DFT results

[DFT-r2SCAN] Ga3Pt2 (P-3m1, #164): volume = 16 Å³/atom; vs measured: volume 15.95 Å³/atom (diffraction)
[DFT-r2SCAN] IrRhYLa (F-43m, #216): volume = 21 Å³/atom